Within r2SCAN+rVV10, BAsO3 (space group R3c, rhombohedral) is found to have a volume of 12.9 Å³/atom. Within GGA-PBE, NpPdSn (space group P-62m, hexagonal) is found to have a volume of 22.6 Å³/atom. LiTaSiO5 (space group Cc, monoclinic) was studied in r²SCAN, where its volume equals 12.0 Å³/atom. In the lab, LiTaSiO5 (P21/c) shows a volume of 11.91 Å³/atom (diffraction). LaPa2Zn9 (space group R-3m, rhombohedral) was studied in r²SCAN, where its volume equals 18.1 Å³/atom. Ca2ReTcO6 (space group P21/c, monoclinic) was studied in r²SCAN, where its volume equals 11.6 Å³/atom. Tl2HgSnSe4 (space group C222, orthorhombic) was studied in r2SCAN+rVV10, where its volume equals 28.8 Å³/atom. Mo3O3Cl11 (space group Cm, monoclinic) was studied in r²SCAN, where its volume equals 27.2 Å³/atom. Within r2SCAN+rVV10, Li2Sn3O7 (space group C2/m, monoclinic) is found to have a volume of 11.8 Å³/atom. V2W2GeC3 (space group P-6m2, hexagonal) was studied in r²SCAN, where its volume equals 11.1 Å³/atom. Mn5Cl8 (space group R-3m, rhombohedral) was studied in r2SCAN+U+rVV10, where its volume equals 22.7 Å³/atom. half-Heusler MgPtSb (space group F-43m, cubic) was studied in r²SCAN, where its volume equals 20.8 Å³/atom. VCo5Pt2 (space group Amm2, orthorhombic) was studied in r²SCAN, where its volume equals 12.2 Å³/atom. Within r2SCANh, KAs3O4Cl2 (space group P1) is found to have a volume of 23.2 Å³/atom. La2ThSnTe3 (space group Cc, monoclinic) was studied in r2SCAN+rVV10, where its volume equals 31.5 Å³/atom. Within r²SCAN, BaRh5Sb3 (space group Cmcm, orthorhombic) is found to have a volume of 20.5 Å³/atom. YUPb6 (space group P4/mmm, tetragonal) was studied in r²SCAN, where its volume equals 28.8 Å³/atom. barium cobalt orthosilicate (space group Pm, monoclinic) was studied in r2SCAN+U, where its volume equals 15.1 Å³/atom. Within r²SCAN, RhPt3Zn4 (space group I4/mmm, tetragonal) is found to have a volume of 13.8 Å³/atom. Within r²SCAN, stumpflite (PtSb) is found to have a volume of 20.9 Å³/atom. When PtSb (P63/mmc) is measured, the volume is 20.20 Å³/atom (diffraction). La4Mn (space group P-3m1) was studied in GGA-PBE, where its volume equals 33.0 Å³/atom. Tl2Ca8O9 (space group R-3m, rhombohedral) was studied in r²SCAN, where its volume equals 15.3 Å³/atom. delta-vanadia (space group C2/c, monoclinic) was studied in r²SCAN, where its volume equals 10.9 Å³/atom. Experimentally, V2O5 (Pmmn) has a volume of 12.91 Å³/atom (diffraction). U3O6F (space group P-1, triclinic) was studied in r²SCAN, where its volume equals 12.4 Å³/atom. CaAuP (space group P63/mmc, hexagonal) was studied in r²SCAN, where its volume equals 20.8 Å³/atom. Within r²SCAN, SmN (space group Fm-3m) is found to have a volume of 16.2 Å³/atom. Experimentally, it has a volume of 16.08 Å³/atom (diffraction). SmLuO3 (space group Pnma, orthorhombic) was studied in GGA-PBE, where its volume equals 14.3 Å³/atom. LiFeO(SO4) (space group P-1) was studied in r²SCAN, where its volume equals 10.9 Å³/atom. Within r²SCAN, V3Mo2GaC4 (space group P-6m2, hexagonal) (nonmagnetic calculation) is found to have a volume of 10.7 Å³/atom. Rh4Pt4Sb (space group Cmmm, orthorhombic) was studied in r²SCAN, where its volume equals 16.0 Å³/atom. Within GGA-PBE, CuGeTa4Te4 (space group Ibam, orthorhombic) is found to have a volume of 26.3 Å³/atom. IrTe6Br3 (space group R-3c, rhombohedral) was studied in GGA-PBE, where its volume equals 35.2 Å³/atom. Within rev-vdW-DF2, RbSnF3 (space group Pmn21, orthorhombic) is found to have a volume of 20.4 Å³/atom. In the lab, RbSnF3 (P21/c) shows a volume of 20.64 Å³/atom (296 K, diffraction).